formula	symmetry	functional	result	expt.
cubic ScF₃	-	LAK	lattice constant a 4.041 Å	a = 4.013 Å (300 K, diffraction)
Cu3Au-type PdAu₃	-	DFT-HSE06	lattice constant a 4.063 Å	-
rhombohedral Tl₂O	R3̄m, no. 166	vdW-DF2	lattice constant a 3.753 Å; lattice constant c 40.727 Å	a = 3.516, c = 37.67 Å (trigonal)
cubic Laves phase LaRu₂	-	rev-vdW-DF2	lattice constant a 7.662 Å	a = 7.702 Å (cubic Laves phase, MgCu2 type)
PtHg	P4/mmm	optB88-vdW	lattice constant a 3.027 Å; lattice constant c 3.957 Å	a = 2.971, c = 3.825 Å (diffraction)
KOs2O6	Fd-3m	PBE+D3	lattice constant a 10.141 Å	a = 10.09 Å (beta-pyrochlore)
α-La₂S₃	-	RPBE	lattice constant a 7.723 Å; lattice constant b 4.192 Å; lattice constant c 16.061 Å	a = 7.66, b = 4.22, c = 15.95 Å (diffraction, on the paper's own axes)
tetragonal LaCuOSe	P4/nmm, no. 129	rev-vdW-DF2	lattice constant a 4.055 Å; lattice constant c 8.715 Å	a = 4.067, c = 8.801 Å